Computed values

Experimentally, C12H9NOS2 (P21/c) at ambient pressure has a volume of 11.04 Å³/atom (100 K, diffraction).
Task: estimate the DFT-LDA result for C₁₂H₉NOS₂ (space group P2₁/c) (at 2 GPa) (remark: doubtful: the cell isn't fully relaxed).
Answer: volume 9.0 Å³ per atom

Task: estimate the HSE result for In₃Ga₂P₂Sb₃ (space group R3m).
Answer: calculated band gap 0.00 eV

Experimentally, ZnO (F-43m) has a band gap of 3.27 eV (zinc blende).
Q: What does HSE give for B3 zinc monoxide?
A: The calculated band gap is 2.39 eV.

Q: What does DD-r2SCANH give for C₂H₆Zn (space group P2₁/c) (at 4 GPa)?
A: The calculated smallest direct gap is 6.979 eV.

Q: What does GGA-PBEsol give for Ti₉Hg₃CN₂ (space group P3̄m1)?
A: The formation energy is -0.88 eV per atom.

Q: What does SCAN+rVV10 give for ScAu3O6 (space group P-1)?
A: The hole mass (harmonic mean over directions) is 2.187 m_e.

Q: What does HISS give for thiocarbamide (CH₄N₂S) (space group P2₁/c) (at 8 GPa)?
A: The mean electron effective mass is 0.91 electron masses.

Task: estimate the r²SCAN result for Zn₂PbSe₄ (space group I4̄2m).
Answer: lowest optical phonon at the zone centre (negative if imaginary) 63.41 cm⁻¹

In the lab, C4H8N2O4 (C2/m) shows a = 8.205, b = 10.506, c = 4.146 Å (X-ray diffraction, on the paper's own axes).
Q: What does HSE06+D3 give for C₄H₈N₂O₄ (space group C2/m) (at 6 GPa)?
A: The lattice constant a is 8.165 Å, the lattice constant b is 10.23 Å, the lattice constant c is 3.539 Å, the density is 1.763 g/cm³, the mean distance to the nearest neighbour is 1.120 Å and the shortest distance from N to its first shell of neighbours is 1.025 Å.

Q: What does HSE12s give for LiLa2AuO2S2 (space group P-4m2)?
A: The mean electron effective mass is 0.36 electron masses.

Q: What does vdW-DF-cx give for Mo4Rh8Co3Ni (space group Cm)?
A: The calculated band gap is 0.00 eV.

Task: estimate the MACE-MPA-0 (machine-learned potential) result for La₂TiGeO₇ (space group Cmc2₁) (strained +1.5% in shear between [001] and [100]).
Answer: energy relative to the unstrained cell 0.872 meV/atom and shear stress 1.446 GPa

Q: What does DFT-LDA give for In₇GaSe₄S₄ (space group P3m1) (at 0.5 GPa)?
A: The calculated band gap is 0.48 eV.

Q: What does OFR2 give for CoNi2Ga3 (space group P4/mmm)?
A: The formation energy is -0.33 eV per atom.

Q: What does OFR2 give for SrPdAl₂ (space group P2₁/m) (remark: doubtful: it includes the strain energy of another functional's geometry)?
A: The formation energy is -0.64 eV per atom.

Task: estimate the r²SCAN result for Hg₃Zn₂STe₄ (space group R3m).
Answer: density 6.876 g/cm³, mean distance to the nearest neighbour 2.680 Å, lattice constant a 4.416 Å, lattice constant c 54.71 Å and mean distance from the Hg site to its 4 nearest neighbours 2.777 Å